Calculated properties

Q: What does r²SCAN give for GaAcO3 (R-3c)?
A: The enthalpy of formation is -3.0 eV per atom.

Q: What does rev-vdW-DF2 give for Zn2AsPSe6 (P31m)?
A: The enthalpy of formation is -0.2 eV per atom.

Task: estimate the r2SCAN+rVV10 result for Na6CdTe4 (P-42m).
Answer: enthalpy of formation -0.9 eV per atom

Q: What does r²SCAN give for Ti8Nb2Al2Sn3 (P-6m2)?
A: The enthalpy of formation is -0.3 eV per atom.

Q: What does HSE06 give for spinel cadmium aluminum oxide?
A: The enthalpy of formation is -2.5 eV per atom.
In the lab, CdAl2O4 (Fd-3m) shows a formation enthalpy of -1917 kJ/mol (298 K, Kubaschewski's thermochemical tables).

Q: What does r²SCAN give for ReOs3 (P6_3/mmc)?
A: The enthalpy of formation is -0.1 eV per atom.

Task: estimate the r²SCAN result for Cs3CdH4F (I4/mcm).
Answer: enthalpy of formation -0.8 eV per atom

Q: What does r²SCAN give for K2TeS2 (Imm2)?
A: The enthalpy of formation is -0.9 eV per atom.

Task: estimate the r2SCAN+rVV10 result for ThTiBr8 (Cm).
Answer: enthalpy of formation -1.6 eV per atom

Task: estimate the r²SCAN result for Tl2Be5S6 (P-4m2).
Answer: enthalpy of formation -0.8 eV per atom

Task: estimate the r2SCAN+rVV10 result for LiBaAs (P-6m2).
Answer: enthalpy of formation -1.1 eV per atom

Q: What does r²SCAN give for LaFe2Si2 (I4/mmm)?
A: The enthalpy of formation is -0.5 eV per atom.

Q: What does r²SCAN give for Cu2AuTaSe4 (P-42m)?
A: The enthalpy of formation is -0.5 eV per atom.

Q: What does r²SCAN give for CsIn4SbAs (I-4m2)?
A: The enthalpy of formation is -0.3 eV per atom.

Task: estimate the r²SCAN result for RbBaAlF6 (P3m1).
Answer: enthalpy of formation -3.9 eV per atom

Task: estimate the r2SCAN+U result for TiNb3O6 (R-3).
Answer: enthalpy of formation -2.8 eV per atom

Q: What does HSE06 give for Mg3GeS4 (R3m)?
A: The enthalpy of formation is -1.2 eV per atom.

Task: estimate the r²SCAN result for Li4Pd2HF (P3m1).
Answer: enthalpy of formation -1.1 eV per atom

Task: estimate the r2SCAN+rVV10 result for NdPtAsO (Pmmn).
Answer: enthalpy of formation -2.0 eV per atom

Q: What does r²SCAN give for NaScO2 (I4_1/amd)?
A: The enthalpy of formation is -3.0 eV per atom.

Task: estimate the r²SCAN result for Ca3Mg5Pd2 (P4/mbm).
Answer: enthalpy of formation -0.4 eV per atom

Task: estimate the HSE06 result for Cs2Ti2O5 (C2/m).
Answer: enthalpy of formation -2.8 eV per atom

Q: What does r²SCAN give for Na5TiNb3O12 (P3)?
A: The enthalpy of formation is -2.7 eV per atom.

Task: estimate the r2SCAN+rVV10 result for RbVF6 (R-3).
Answer: enthalpy of formation -3.1 eV per atom

Q: What does r²SCAN give for ScAuSi (P-6m2)?
A: The enthalpy of formation is -0.8 eV per atom.

Task: estimate the r²SCAN result for rubidium tetrafluoroaluminate (RbAlF4) (Ima2).
Answer: enthalpy of formation -3.6 eV per atom

Task: estimate the r2SCAN+rVV10 result for NbS2F2 (P-1).
Answer: enthalpy of formation -2.1 eV per atom

Task: estimate the r²SCAN result for Zn3In2Ge3N8 (Pc).
Answer: enthalpy of formation -0.2 eV per atom

Q: What does r2SCAN+rVV10 give for LaCuSi (P6_3/mmc)?
A: The enthalpy of formation is -0.7 eV per atom.

Q: What does r2SCAN+rVV10 give for Ca2AcCu3O6 (C2/m)?
A: The enthalpy of formation is -2.2 eV per atom.

Task: estimate the r2SCAN+rVV10 result for Nb2CSb2 (P-3m1).
Answer: enthalpy of formation -0.4 eV per atom

Task: estimate the r²SCAN result for K2NiF4-type dicalcium germanate.
Answer: enthalpy of formation -2.7 eV per atom